K4(H6TeO6)(P4O12)·2H2O (C2/c): calculated and measured properties

Volume: calculated: r2SCAN 11.98 Å³/atom | measured: 12.07 Å³/atom (diffraction)